Computed values

Experimentally, BP (F-43m) has a smallest direct gap of 4.25 eV (film, photo- and electroreflectance). When zinc-blende BP (space group F-43m) is calculated with GW (G0W0@PBEsol), the theoretical smallest valence-to-conduction band gap at the same k-point is 4.314 eV.
In the lab, unstrained AlSb (F-43m) shows a smallest direct gap of 2.27 eV (300 K). We ran PBEsol on cubic AlSb (aluminum antimonide) (space group F-43m) (+4.5% biaxial strain in the (001) plane, other dimensions held) and found that its theoretical smallest valence-to-conduction band gap at the same k-point is 0.663 eV.
When tetragonal ordered Sn0.25Si0.75 (space group P-4m2) is calculated with HSE06, the theoretical smallest valence-to-conduction band gap at the same k-point is 1.067 eV.
When trigonal Mg3Sb2 (magnesium antimonide) (space group P-3m1) (at 3 GPa) is calculated with PBE+D4, the theoretical smallest valence-to-conduction band gap at the same k-point is 1.305 eV.